DFT results

Q: What does r2SCAN-L give for Sc2TeSe (R-3m)?
A: The formation energy from the elements is -1.5 eV per atom.

Task: estimate the LDA result for SrBi2O6 (P-31m).
Answer: calculated E_g^dir 1.538 eV

Q: What does vdW-DF3-opt2 give for TlPS3 (Immm)?
A: The volume per atom is 24 Å^3/atom.
When TlPS3 (Immm) is measured, the volume is 24.65 Å³/atom (diffraction).

Q: What does PBEsol give for TiZrBa₂N₄ (P4mm, no. 99)?
A: The lowest zone-center optical phonon frequency (negative if imaginary) is 78.41 cm^-1.

Q: What does r²SCAN give for Cu₂SiSe₃ (Imm2, no. 44)?
A: The volume per atom is 21 Å^3/atom.

Task: estimate the PBEsol result for Ag₂HSeI (P2₁/m, no. 11).
Answer: hole effective mass (harmonic mean over directions) 0.291 m0, G_H 7.92 GPa, VRH Young's modulus 20.84 GPa, ν_H 0.316 and longitudinal wave velocity of the polycrystalline aggregate 2.216 km s⁻¹

Q: What does WC give for NiAs-type magnesium selenide?
A: The volume per atom is 20 Å^3/atom.

Task: estimate the PBEsol result for TlLaSSe (P6̄m2, no. 187).
Answer: bulk elastic modulus 43 GPa